Simulation summary

## AlSb (space group F-43m), -3% uniaxial strain along [111], other dimensions held
LDA results
strain energy: 8.970 meV/atom
stress along the uniaxial loading direction (positive for tension): -3.390 GPa

## RaMgSbH (space group P3m1)
PBEsol+SOC results
remark: doubtful: it includes the strain energy of another functional's geometry
formation energy from the elements: -0.69 eV/atom

## orthorhombic Sc2ZnSb (space group #38)
r2SCAN results
electron-phonon interaction constant lambda: 0.318
electron mean free path λ (300 K): 5.003 nm

## tetragonal MgAg2GeSe4 (space group #82)
HSE06 results
calculated direct gap Eg,dir: 1.597 eV

## hexagonal TaNb2AlB8 (space group #191)
PET-OMAD-S (machine-learned potential) results
minimum optical phonon frequency ω_min at the Γ point (imaginary modes negative): 96.50 1/cm

## RbKBr2F2 (space group Cmcm), -1.5% biaxial strain in the (100) plane
HISS results
calculated electronic band gap: 4.16 eV

## CsSrCl3 (space group P4/mbm)
r2SCAN results
calculated direct gap Eg,dir: 5.993 eV

## CaAg2GeS4 (space group I222)
r2SCAN+rVV10 results
calculated direct gap Eg,dir: 0.880 eV

## BeLiAgGeS4 (space group I-4)
CAM-B3LYP+SOC results
remark: without LO-TO splitting
ω_max(Γ): 552 1/cm

## orthorhombic MnCoB (space group #46)
LDA results
density of states within about 0.4 eV of the Fermi energy: 0.927 states/eV per atom
degree of spin polarisation around EF: 21.94 %
largest atomic spin magnetic moment: 1.749 Bohr magnetons

## rhombohedral Al2NP (space group #160), -2.4% biaxial strain in the (0001) plane
HSE06+D3(BJ) results
remark: doubtful: the cell isn't fully relaxed
strain energy: 14.14 meV/atom
mean in-plane stress (negative in compression): -5.976 GPa

## TaSi (space group Cmcm)
r2SCAN results
calculated density: 11.48 g/cm³
avg. NN distance rNN: 2.484 angstrom
lattice parameter a: 3.466 angstrom
b lattice parameter: 9.274 angstrom
c lattice constant: 3.764 angstrom
mean Ta-site bond distance (CN = 7): 2.637 angstrom

## cubic Nb3Ru (space group #225), at 5 GPa
r2SCAN results
lattice parameter a: 6.384 angstrom
calculated density: 9.694 g/cm³
avg. NN distance rNN: 2.765 angstrom
shortest bond length from Nb to its first coordination sphere: 2.765 angstrom
maximum first-shell Nb–neighbour separation r_max: 2.765 angstrom
ΔV/V: -2.182 %

## BiInSb2Te6 (space group Imm2)
rVV10 results
density of states within about 0.2 eV of the Fermi energy: 0.469 states/eV per atom

## orthorhombic GeAsSe (space group #52), -1.5% biaxial strain in the (001) plane
r2SCAN+D3(BJ) results
mean atomic volume: 25.2 A^3/atom
experiment: unstrained GeAsSe (Pnna): volume 24.94 Å³/atom (diffraction)

## hexagonal La2Pd2GeAs (space group #187), at 2 GPa
r2SCAN results
minimum optical phonon frequency ω_min at the Γ point (imaginary modes negative): 43.97 1/cm

## tetragonal Zn2SnGeN4 (space group #82)
PET-OMat-S+D3(BJ) (machine-learned potential) results
G_Hill: 79.44 GPa
E_VRH: 202.9 GPa
elastic tensor component C11: 212.0 GPa
elastic tensor component C12: 117.7 GPa
elastic tensor component C13: 122.2 GPa
elastic tensor component C33: 218.3 GPa

## Cd4S2SeTe (space group P-4m2)
r2SCAN+D3(BJ)-ATM results
harmonic mean of the directional hole effective masses: 0.290 mₑ

## GeGaSbSe (space group P3m1)
r2SCAN+rVV10 results
calculated direct gap Eg,dir: 0.543 eV

## Al4CO4 (space group Cmc21), -2% uniaxial strain along [010]
r2SCAN+D3(BJ)-ATM results
εs: 5.9

## tetragonal IrSe2 (space group #136)
r2SCAN results
calculated density: 9.342 g/cm³
avg. NN distance rNN: 2.459 angstrom
lattice parameter a: 5.652 angstrom
c lattice constant: 3.897 angstrom
mean Se-site bond distance (CN = 3): 2.474 angstrom

## trigonal CsLaSe2O8 (space group #164)
r2SCAN results
remark: doubtful: two programs disagree under PBEsol
minimum optical phonon frequency ω_min at the Γ point (imaginary modes negative): -44.61 1/cm

## Ac2SeSBr2 (space group P-4m2), +1.5% biaxial strain in the (001) plane, other dimensions held
r2SCAN+D3(BJ) results
minimum optical phonon frequency ω_min at the Γ point (imaginary modes negative): 54.16 1/cm
direction-averaged optical dielectric constant: 4.564
polarization-averaged long-wavelength refractive index: 2.136
optical birefringence (extraordinary minus ordinary): -0.108

## tetragonal W2GeSi3 (space group #123)
PET-OMAD-S (machine-learned potential) results
formation energy from the elements: -0.32 eV/atom

## CaCuF6 (space group R-3)
PBEsol+SOC results
remark: doubtful: the average over energy may be far from the value at the Fermi level itself, and can even change the other way
density of states within about 0.2 eV of the Fermi energy: 0.651 states/eV per atom

## AgPd (space group P3m1)
HSE06 results
mean atomic volume: 16.2 A^3/atom

## trigonal HfNb2S6 (space group #162)
r2SCAN+D3(BJ) results
minimum optical phonon frequency ω_min at the Γ point (imaginary modes negative): 92.63 1/cm

## monoclinic Po3TeSe8 (space group #5)
r2SCAN results
harmonic mean of the directional hole effective masses: 0.273 mₑ

## monoclinic KNaAg2C4N4 (space group #10), at 6 GPa
r2SCAN results
remark: without LO-TO splitting
ω_max(Γ): 2222 1/cm

## TlTeS (space group P1), +0.75% biaxial strain in the (001) plane
MS1 results
mean atomic volume: 33.0 A^3/atom

## monoclinic ZnN6 (space group #14), +0.5% biaxial strain in the (100) plane
LDA results
calculated direct gap Eg,dir: 3.784 eV

## tetragonal LuNiSiN (space group #129)
LDA results
density of states within about 0.2 eV of the Fermi energy: 0.290 states/eV per atom